First-principles data

DFT (LDA) gives tetragonal SrScPt2Zn [I-4m2] (remark: doubtful: it includes the strain energy of another functional's geometry) an energy of formation of -0.84 eV per atom.
DFT-PBEsol predicts that Ag2HgSiSe3Te [Cm] has a density of states within about 0.2 eV of the Fermi level of 0.063 states/eV per atom, a shear modulus (Hill average) of 14.52 GPa, a Young's modulus (Hill average) of 39.46 GPa, a Poisson's ratio (Hill average) of 0.359, a longitudinal speed of sound in a polycrystal of 3.219 km/s and a transverse speed of sound in a polycrystal of 1.508 km/s.
r²SCAN+SOC predicts that LaNi2P2 [I4/mmm] has a density of states within about 0.2 eV of the Fermi level of 0.391 states/eV per atom.
DFT-r2SCAN gives trigonal CuAs [P-3m1] an energy of formation of 0.11 eV per atom.
DFT (LDA) gives HfS3 [P21/m] (+5.4% shear strain between [100] and [010]) an energy relative to the unstrained cell of 6.293 meV/atom and a shear stress of 1.966 GPa.
As measured, TiO2 (P42/mnm) has a volume of 10.41 Å³/atom (diffraction). HISS predicts that pyrite-type TiO2 [Pa-3] has a volume of 9.3 Å³ per atom.
DFT-HSE06 predicts that triclinic Li2InAlSeS3 [P1] ((001) in-plane biaxial strain of +0.8%) has a lattice constant a of 5.726 Å, a lattice constant b of 5.784 Å, a lattice constant c of 6.704 Å, a density of 3.092 g/cm³, a mean distance to the nearest neighbour of 2.352 Å and a shortest distance from Li to its first shell of neighbours of 2.436 Å.
DFT (LDA) gives Cd4PbS3Te2 [R3m] a volume of 29.6 Å³ per atom.
DFT-r2SCAN gives HgMoN2 [P63mc] a volume of 12.5 Å³ per atom.
DFT-r2SCAN predicts that Hg3Zn3Se2S2Te2 [Cm] has a density of 6.595 g/cm³, a mean distance to the nearest neighbour of 2.483 Å, a lattice constant a of 15.58 Å, a lattice constant b of 4.242 Å, a lattice constant c of 10.09 Å and a β of the conventional cell of 105.6 °.
DFT-PBEsol predicts that rutile niobium dioxide (using the MoO2 cell parameters) (remark: without LO-TO splitting) has a top optical phonon of 680 cm⁻¹.
DFT (LDA) predicts that HfTa2W3C6 [P4mm] has a density of states within about 0.4 eV of the Fermi level of 0.397 states/eV per atom.
DFT-HSE06 gives Cu4TiTe4 [I-42m] (at 8 GPa) a computed smallest direct gap of 1.884 eV.
r²SCAN+D3(BJ) gives ReMoS3Te [P3m1] (at 1.5 GPa) (remark: without LO-TO splitting) a top optical phonon of 464 cm⁻¹.
DFT-r2SCAN predicts that Ag2InBiCl6 [R3] (on the lattice of Na2InBiCl6) has a lowest optical phonon at the zone centre (negative if imaginary) of 37.34 cm⁻¹, a mean electronic relative permittivity of 4.061, a long-wavelength refractive index (mean over directions) of 2.015 and a birefringence (extraordinary less ordinary index) of -0.017.
DFT-r2SCAN gives Ti2Rh2Co3Ni [Fmmm] a density of 9.177 g/cm³, a mean distance to the nearest neighbour of 2.569 Å, a lattice constant a of 7.217 Å, a lattice constant b of 7.315 Å, a lattice constant c of 7.363 Å and a mean distance from Co to its 12 nearest neighbours of 2.580 Å.